DFT results

formula  symmetry  theory  remark  volume [Å³/atom]  experimental value
orthorhombic calcium metastannate  -  DFT-LDA  -  12.0  volume = 12.42 Å³/atom (diffraction)
aluminium triiodide  P2₁/c  B3LYP  it relaxed far from the starting structure  162.5  volume = 41.17 Å³/atom (diffraction)